Computed values

PET-OMAD-S (machine-learned potential) run on Cd2SnSiAs4 (Ama2) finished: incompressibility = 57 GPa
rMS-RPBEl run on MgTi3Cu4 (R-3m) finished: density of states within about 0.2 eV of the Fermi energy = 0.672 states/eV per atom, spin polarization near the Fermi level = 1.12 %, maximum spin magnetic moment on a single atom = 0.798 Bohr magnetons
PBEsol run on m-zirconium(IV) oxide finished: CBM effective mass = 1.41 m_0
HSE06 run on Y4Li4Se3STe4 (Pm) finished: theoretical min. direct gap = 2.577 eV, hole conductivity effective mass (directional harmonic mean) = 0.508 m_0
HISS run on Mo4AuGeC2 (P-6m2), -0.8% uniaxial strain along [11-20] finished: theoretical bandgap energy = 0.0 eV
r2SCAN+D3(BJ) run on VPt3Se6Te2 (P3m1), +2% uniaxial strain along [11-20], other dimensions held finished: magnetic moment = 0.1 μ_B/atom
r2SCAN+D3(BJ) run on cyclododecasulfur (elemental sulfur), +0.8% isotropic strain within the (010) plane finished: theoretical min. direct gap = 2.543 eV
LDA run on Ag2CdSiTe4 (Ama2) finished: density of states within about 0.4 eV of the Fermi energy = 0.373 states/eV per atom
SOGGA11 run on Mo4NbN4 (I4/m) finished: volume = 11 Å³/atom
PET-OMAD-S (machine-learned potential) run on Au4Cu3In (I4/mmm) (remark: without LO-TO splitting) finished: maximum zone-center phonon frequency (no LO-TO splitting) = 187 cm^-1
r2SCAN run on AlGaO3 (C2/c) finished: theoretical bandgap energy = 3.7 eV [expt.: AlGaO3 (alloy, R-3c): band gap 6.45 eV (film, XPS energy-loss onset)]
PBEsol run on LaIrIn2 (Cmcm) finished: E_form = -0.5 eV atom⁻¹
rSCAN run on caesium auride (Pm-3m), at 4 GPa finished: volume = 33 Å³/atom [expt.: CsAu (Pm-3m) at ambient pressure: volume 38.60 Å³/atom (293 K, diffraction)]
EAM (force field) run on FeCo3Ag (Cmcm) finished: volume = 13 Å³/atom
HSE06 run on In2GaAs3 (P-4m2) finished: mass density = 5.460 g/cm3, average nearest-neighbor distance = 2.564 angstrom, a = 4.214 angstrom, lattice constant c = 17.95 angstrom, mean As-site bond distance (CN = 4) = 2.585 angstrom
GAM run on LiIn2GaI4 (P2/m) finished: volume = 42 Å³/atom
LDA run on Cu2SnTe3 (P21/m), lattice parameters set to Cu2TiTe3 values finished: density of states within about 0.4 eV of the Fermi energy = 0.507 states/eV per atom
MACE-MPA-0+D3(BJ) (machine-learned potential) run on LaFCl2 (R3m) finished: volume = 23 Å³/atom
r2SCAN run on CrIr3 (Pm-3m), ε_[111] = +0.75%, uniaxial finished: theoretical bandgap energy = 0.0 eV
PBEsol+DMFT run on lithium ruthenate (Immm) finished: max. long-lived d moment (PM state) = 1.101 Bohr magnetons, largest instantaneous d-electron local moment = 1.836 Bohr magnetons, quasiparticle mass enhancement 1/Z = 2.377
SCAN+rVV10 run on TaPd2Au (I4/mmm) finished: volume = 15 Å³/atom
HSE06 run on Rb2CaMgSb2 (Ima2) finished: volume = 38 Å³/atom
r2SCAN run on Ti6CoPt (I4/mmm) finished: a = 4.332 angstrom, lattice constant c = 13.28 angstrom, mass density = 7.212 g/cm3, average nearest-neighbor distance = 2.693 angstrom, smallest first-neighbour distance of cobalt = 2.659 angstrom, maximum first-shell bond length around cobalt = 2.659 angstrom
HSE06 run on PtPd3P (C2/m), +2% isotropic strain within the (001) plane finished: density of states within about 0.2 eV of the Fermi energy = 0.287 states/eV per atom